Computed values

## PuIn2 (space group Cmmm, No. 65), under biaxial strain of +2.25% in the (100) plane, other dimensions fixed
HSEsol results
remark: not the ground state
calculated band gap: 0.00 eV

## Pt2PdFe3 (space group P3m1, No. 156)
HSE06 results
magnetic moment: 1.81 μB per atom

## AgZnNbO4 (space group I-4, No. 82), under biaxial strain of +1.5% in the (001) plane
LDA results
electron effective mass: 0.63 electron masses

## Fe4Ni (space group I4/m, No. 87)
PBEsol results
magnetic moment: 2.16 μB per atom
experimental value: Fe0.8Ni0.2 (alloy): saturation moment per atom = 2.22 μB

## C14H12O8S4 (space group P-1), +3.6% uniaxial strain along [100]
LDA results
calculated smallest direct gap: 0.787 eV

## Hf3Zr3GeSi2 (space group P-62m, No. 189), under biaxial strain of +0.5% in the (11-20) plane
PBEsol results
remark: doubtful
density of states within about 0.2 eV of the Fermi level: 0.602 states/eV per atom

## Mn3Ni5 (space group Cmmm, No. 65), -2% uniaxial deformation along [010]
SOGGA results
magnetic moment: 1.62 μB per atom

## C14H8Se2 (space group P21/c, No. 14)
HSE06+D3(BJ) results
volume: 11.4 Å³ per atom
experimental value: volume = 12.07 Å³/atom (298 K, diffraction)